First-principles data

Selenium-site chlorine (next to 1 Cd, 2 Hg and 1 Zn) in Cd2HgZn3Se6 (space group Cm) (substitution level 1/18) was studied in vdW-DF, where its computed widest band gap in the vicinity of the Fermi level equals 0.777 eV and its computed energy gap between occupied and unoccupied states equals 0.000 eV.
Within vdW-DF-cx, Te substituting for P (4-fold site) in RbZn4P3 (space group R-3m) (1 in 12) is found to have a computed widest band gap in the vicinity of the Fermi level of 0.226 eV and a computed energy gap between occupied and unoccupied states of 0.000 eV.
Within B3PW91, a neutral zinc vacancy in TlZnCl3 (space group C2/m) (30-atom simulation cell) is found to have a computed widest band gap in the vicinity of the Fermi level of 3.503 eV, a computed energy gap between occupied and unoccupied states of 1.351 eV, a net magnetic moment of the simulation cell (spin only) of 2 μ_B and a maximum atom-resolved spin moment of 0.319 μ_B.
Zr substituting for Bi (site 2 of 3) in Bi3SbTe6 (space group P21/m) (1 in 12) was studied in r²SCAN+D3(BJ), where its computed widest band gap in the vicinity of the Fermi level equals 0.748 eV and its computed energy gap between occupied and unoccupied states equals 0.000 eV.
In experiments on MgGeP2 (sphalerite, F-43m), the band gap is 2.0 eV. chalcopyrite MgGeP2 was studied in DD-RSH-CAM, where its computed widest band gap in the vicinity of the Fermi level equals 2.197 eV and its computed energy gap between occupied and unoccupied states equals 2.197 eV.
Within PBEsol+D3(BJ), a neutral lanthanum vacancy (site 2 of 2) in CaLa2Se4 (space group P2/m) (28-atom simulation cell) is found to have a computed widest band gap in the vicinity of the Fermi level of 1.394 eV and a computed energy gap between occupied and unoccupied states of 0.000 eV.
Cadmium-site zinc in Ca2CdBi2 (space group Cmc21) (substitution level 1/6) was studied in PBE0-1/3, where its computed widest band gap in the vicinity of the Fermi level equals 1.425 eV and its computed energy gap between occupied and unoccupied states equals 1.425 eV.
Within PBEsol, neutral zinc on the cadmium site in Mg2CdZnO4 (space group P-4m2) (32-atom simulation cell) is found to have a computed widest band gap in the vicinity of the Fermi level of 1.404 eV and a computed energy gap between occupied and unoccupied states of 1.404 eV.
Within r²SCAN, K2SiH6 (space group P-3m1) is found to have a computed widest band gap in the vicinity of the Fermi level of 2.255 eV and a computed energy gap between occupied and unoccupied states of 2.255 eV.
When undoped CuAlTe2 (I-42d) is measured, the band gap is 2.06 eV. Within GW (G0W0 from r²SCAN), aluminum-site titanium in CuAlTe2 (space group I-42d) (substitution level 1/8) is found to have a computed widest band gap in the vicinity of the Fermi level of 0.678 eV and a computed energy gap between occupied and unoccupied states of 0.678 eV.
Phosphorus-site arsenic (site 3 of 7) in Ga6AlP7 (space group R3m) (substitution level 1/21) was studied in revPBE0, where its computed widest band gap in the vicinity of the Fermi level equals 2.966 eV and its computed energy gap between occupied and unoccupied states equals 2.966 eV.
Cesium-site barium (site 2 of 2) in CsFeF4 (space group P4/nmm) (substitution level 1/4) was studied in revPBE0 (remark: not the ground state; doubtful: the cell's symmetry or starting geometry may have kept it from a lower structure), where its computed widest band gap in the vicinity of the Fermi level equals 2.811 eV and its computed energy gap between occupied and unoccupied states equals 0.000 eV.
Measurements on undoped ZrS3 (P21/m) find a band gap of 1.91 eV. Within HSEsol, zirconium-site titanium in ZrS3 (space group P21/m) (substitution level 1/8) is found to have a computed widest band gap in the vicinity of the Fermi level of 1.794 eV and a computed energy gap between occupied and unoccupied states of 1.794 eV.
Within mBJ, silicon-site gallium in Cu2ZnSiS2Se2 (space group Fmm2) (substitution level 1/4) is found to have a computed widest band gap in the vicinity of the Fermi level of 1.573 eV and a computed energy gap between occupied and unoccupied states of 0.000 eV.
Within HSE06, MgZnS2 (space group Pmn21) is found to have a computed widest band gap in the vicinity of the Fermi level of 3.930 eV and a computed energy gap between occupied and unoccupied states of 3.930 eV.
Bi substituting for Sn (4-fold site) in Sn2GeSi3N8 (space group R3m) (1 in 4) was studied in PBEsol, where its computed widest band gap in the vicinity of the Fermi level equals 0.219 eV and its computed energy gap between occupied and unoccupied states equals 0.000 eV.
Within r²SCAN+rVV10, RbAgO2 (space group Pmmm) is found to have a computed widest band gap in the vicinity of the Fermi level of 1.008 eV and a computed energy gap between occupied and unoccupied states of 1.008 eV.
Within HSE06, neutral selenium on the tellurium site in Rb4SeTe (space group R-3m) (24-atom simulation cell) is found to have a computed widest band gap in the vicinity of the Fermi level of 2.518 eV and a computed energy gap between occupied and unoccupied states of 2.518 eV.
Within GW (G0W0 from r²SCAN), a neutral O vacancy (next to 2 Mn and 1 Ti) in TiMnO4 (space group P21/c) (36-atom cell) is found to have a computed widest band gap in the vicinity of the Fermi level of 1.725 eV and a computed energy gap between occupied and unoccupied states of 1.725 eV.
KSrSb (space group P63/mmc) was studied in HSE06 (remark: doubtful: the step to a band edge, which was taken from another method's bands, may not hold here), where its computed widest band gap in the vicinity of the Fermi level equals 0.977 eV and its computed energy gap between occupied and unoccupied states equals 0.977 eV.
Within GFN1-xTB (tight binding), a nanosheet of Pt3PdSe8 is found to have a computed widest band gap in the vicinity of the Fermi level of 0.931 eV and a computed energy gap between occupied and unoccupied states of 0.931 eV.
Within HSE06+D3(BJ), As substituting for Te (site 3 of 7) in Bi3Sb3Se2Te7 (space group P3m1) (1 in 21) (remark: doubtful: the k-mesh, or the interpolation on it, may be too coarse) is found to have a computed widest band gap in the vicinity of the Fermi level of 0.290 eV.
In the lab, undoped LiCu3TiTe4 (P-43m) shows a band gap of 1.34 eV (powder, diffuse reflectance). A neutral tellurium vacancy in LiCu3TiTe4 (space group P-43m) (36-atom simulation cell) was studied in SCAN+rVV10, where its computed widest band gap in the vicinity of the Fermi level equals 0.823 eV and its computed energy gap between occupied and unoccupied states equals 0.823 eV.
A neutral chromium vacancy (6-fold site) in KCr3O8 (space group P-1) (36-atom simulation cell) was studied in r²SCAN+rVV10 (remark: doubtful), where its computed widest band gap in the vicinity of the Fermi level equals 0.634 eV.
Neutral interstitial hydrogen in PbAl2TiO6 (space group C2/c) (40-atom simulation cell) was studied in B3LYP, where its computed widest band gap in the vicinity of the Fermi level equals 3.539 eV, its computed energy gap between occupied and unoccupied states equals 1.502 eV, its net magnetic moment of the simulation cell (spin only) equals 1 μ_B and its maximum atom-resolved spin moment equals 0.174 μ_B.
Sulfur-site chlorine (site 5 of 7) in Mg4Zn4S7Se (space group Pm) (substitution level 1/14) was studied in DD-r²SCANH (remark: doubtful), where its computed widest band gap in the vicinity of the Fermi level equals 1.562 eV, its computed energy gap between occupied and unoccupied states equals 1.248 eV, its net magnetic moment of the simulation cell (spin only) equals 1 μ_B and its maximum atom-resolved spin moment equals 0.141 μ_B.
In the lab, undoped Hf3N4 (I-43d) shows a band gap of 1.8 eV (at an unstated temperature, by x-ray absorption and emission). Hafnium-site zirconium (site 2 of 2) in Hf3N4 (space group C2/m) (substitution level 1/12) was studied in TPSSh, where its computed widest band gap in the vicinity of the Fermi level equals 1.633 eV and its computed energy gap between occupied and unoccupied states equals 1.633 eV.
Within HISS, the neutral lanthanum self-interstitial in LaHCl2 (space group R3m) (28-atom simulation cell) is found to have a computed widest band gap in the vicinity of the Fermi level of 4.612 eV, a computed energy gap between occupied and unoccupied states of 0.881 eV, a net magnetic moment of the simulation cell (spin only) of 3 μ_B and a maximum atom-resolved spin moment of 0.468 μ_B.
Experiment gives undoped CuBS2 (I-42d) a band gap of 3.61 eV (powder, UV-Vis diffuse reflectance). Copper-site gold in CuBS2 (space group I-42d) (substitution level 1/8) was studied in mBJ, where its computed widest band gap in the vicinity of the Fermi level equals 2.312 eV and its computed energy gap between occupied and unoccupied states equals 2.312 eV.
A neutral yttrium vacancy (site 2 of 2) in Y2ScInN4 (space group Pmm2) (32-atom simulation cell) was studied in HSE06, where its computed widest band gap in the vicinity of the Fermi level equals 1.731 eV and its computed energy gap between occupied and unoccupied states equals 0.000 eV.
A neutral Sc-on-Zn antisite in ScZnCrO4 (space group Imma) (28-atom cell) was studied in PBE0, where its computed widest band gap in the vicinity of the Fermi level equals 3.869 eV and its computed energy gap between occupied and unoccupied states equals 0.000 eV.
In experiments on NiTa2O6 (P42/mnm), the ordered moment is 1.6 μB (for Ni, 1.5 K, neutron powder diffraction). Within HSE06, trirutile NiTa2O6 is found to have a computed widest band gap in the vicinity of the Fermi level of 4.283 eV, a computed energy gap between occupied and unoccupied states of 4.283 eV and a maximum atom-resolved spin moment of 1.735 μ_B.